DFT results

crystal; space group; case; functional; remark; result; experiment
δ′-LiAl3; -; -; BLYP; -; "effective isotropic shear modulus μ 32.4 GPa; E_iso 80.2 GPa; isotropic Poisson's ratio 0.239; elastic stiffness c11 112 GPa; elastic stiffness c12 20.8 GPa; elastic stiffness c13 20.8 GPa"; -
Lu5Sn3; No. 193; -; optB88-vdW; -; enthalpy of formation -0.66 eV atom⁻¹; -
Tm2ZnS4; No. 62; -; vdW-DF-cx; -; "lattice parameter a 13.219 angstrom; cell length b 7.703 angstrom; c 6.232 angstrom"; a = 13.308, b = 7.769, c = 6.285 Å (diffraction, on the paper's own axes)
monoclinic KClO3; -; -; SCAN; -; atomic volume 16.7 Å3/atom; volume 17.05 Å³/atom (diffraction)
hexagonal La2O3; No. 164; -; optB88-vdW; -; enthalpy of formation -3.70 eV atom⁻¹; formation enthalpy -3.718 eV/atom (hexagonal, 298.15 K)
Au2HfAl; No. 225; -; HSE06; -; atomic volume 17.8 Å3/atom; -
Bi2Ge3O9; No. 176; -; HSE06+D3; -; calculated VBM–CBM gap 4.60 eV; -
Cs3As; P63cm; -; B3LYP; -; calculated Eg (direct) 0.74 eV; -
CeRhAs; No. 62; -; PBE+D3; -; atomic volume 19.0 Å3/atom; volume 19.92 Å³/atom (diffraction)
AgGaTe2; No. 122; -; r2SCAN; -; cohesive energy per atom 2.90 eV atom⁻¹; cohesive energy 2.81 eV per atom (heat of atomization)
tetragonal CsPb2Br5; No. 140; -; BLYP, Reuss's bound, as under hydrostatic pressure; -; B0 7 GPa; bulk modulus 11.5 GPa (tetragonal layered, high-pressure diffraction)
Tl4PbTe3; No. 140; -; PBEsol; -; enthalpy of formation -0.29 eV atom⁻¹; -
Ba2YCu4O8; No. 65; -; r2SCAN+D4; -; "effective isotropic shear modulus μ 51.4 GPa; E_iso 135 GPa; isotropic Poisson's ratio 0.315; elastic stiffness c11 291 GPa; elastic stiffness c12 80.2 GPa; elastic stiffness c13 114 GPa"; -
EuSe2; I4/mcm; -; RPBE; -; "lattice parameter a 6.466 angstrom; c 7.888 angstrom"; a = 6.396, c = 7.859 Å (tetragonal, single crystal, 273 K, single-crystal X-ray diffraction)
rock-salt LiF; -; -; r2SCAN; -; ε_inf 1.99; electronic permittivity 1.96
C40 TaSi2; P6422; -; LAK; -; enthalpy of formation -0.36 eV atom⁻¹; formation enthalpy -119.2 kJ/mol (hexagonal)
chalcopyrite ZnSnP2; I-42d; -; BEEF-vdW; -; B0 63 GPa; bulk modulus 69.4 GPa (chalcopyrite, 298 K)
La4Cu6MnS10; No. 2; -; BLYP; in its own antiferromagnetic order; net magnetic moment μ 0.00 μB/atom; -
rutile OsO2; -; -; BEEF-vdW; -; enthalpy of formation -0.86 eV atom⁻¹; formation enthalpy -70.4 kcal/mol (298 K)
Heusler Rh2CuSn; No. 225; -; rVV10; -; lattice parameter a 6.264 angstrom; a = 6.146 Å (Heusler)
cubic Nb3Sn; -; -; r2SCAN; -; enthalpy of formation -0.23 eV atom⁻¹; NbSn0.3333 (alloy, Pm-3n): formation enthalpy -21.59 kJ/mol (298 K, Knudsen effusion mass spectrometry at high temperature)
cubic KNbO3; -; -; vdW-DF-cx; -; B0 187 GPa; KNbO3 (Amm2): bulk modulus 142 GPa (high-pressure X-ray diffraction)
scheelite-type SrMoO4; -; using the r²SCAN-relaxed structure; r2SCANh; -; calculated Eg (direct) 5.01 eV; -
α-MnSO4; -; -; r2SCAN+U; -; enthalpy of formation -1.85 eV atom⁻¹; formation enthalpy -1065.2 kJ/mol (orthorhombic)